{"compound": "brown phase BaNd2CuO5", "method": "r²SCAN0", "V/N [Å3/atom]": 14, "lab value": "volume = 14.49 Å³/atom (diffraction)"}
{"compound": "spinel CdFe2O4", "method": "revTPSS", "remark": "in its own antiferromagnetic order", "net magnetization [μ_B/atom]": 0.0}
{"compound": "zinc-blende CdTe", "space_group": "F-43m", "method": "DFT (PBE)", "remark": "without LO-TO splitting", "highest-frequency Γ mode without LO–TO splitting [cm^-1]": 130, "lab value": "highest zone-centre phonon = 141 cm⁻¹ (Raman scattering)"}
{"compound": "BaAg2SnS4", "space_group": "No. 23", "method": "DFT (PBEsol)", "formation energy per atom [eV/atom]": -0.8}
{"compound": "AlB2-type MgB2", "space_group": "P6/mmm", "method": "MS2, Reuss's bound, as under hydrostatic pressure", "incompressibility [GPa]": 150, "lab value": "bulk modulus = 155 GPa (hexagonal MgB2 (AlB2 type), powder, 300 K, synchrotron x-ray diffraction in diamond anvil cell)"}
{"compound": "CdSc2S4", "space_group": "Fd-3m", "method": "MS2", "computed minimum direct band gap [eV]": 1.36, "lab value": "optical gap = 2.3 eV (spinel, optical absorption)"}
{"compound": "vacancy-ordered double perovskite Rb2TeBr6", "space_group": "No. 225", "system": "on the r2SCAN+rVV10 structure", "method": "evGW0", "computed minimum direct band gap [eV]": 3.83}
{"compound": "stannite Cu2CdSnSe4", "method": "HSE06, corrected for spin-orbit coupling", "formation energy per atom [eV/atom]": -0.5}
{"compound": "kotoite-type Ni3(BO3)2", "method": "r2SCAN meta-GGA", "remark": "in its own antiferromagnetic order", "net magnetization [μ_B/atom]": 0.0}
{"compound": "orthorhombic Cr7C3", "method": "vdW-DF-cx", "a [angstrom]": 4.455, "lattice parameter b [angstrom]": 6.869, "unit-cell edge length c [angstrom]": 11.967, "lab value": "a = 4.526, b = 7.01, c = 12.142 Å (diffraction, on the paper's own axes)"}
{"compound": "YNi2B2C", "space_group": "I4/mmm", "method": "HSEsol", "modulus of elasticity in shear (isotropic) [GPa]": 79.2, "orientation-averaged Young's modulus [GPa]": 211, "isotropic transverse contraction ratio": 0.330, "C11 [GPa]": 315, "C12 [GPa]": 146, "C13 [GPa]": 166, "lab value": "C11 = 294 GPa (single crystal, 300 K, resonant ultrasound spectroscopy), C12 = 157 GPa (single crystal, 300 K, resonant ultrasound spectroscopy), C13 = 125 GPa (300 K, ultrasound)"}
{"compound": "cubic CoSe2", "space_group": "No. 205", "method": "HSEsol", "net magnetization [μ_B/atom]": 0.3}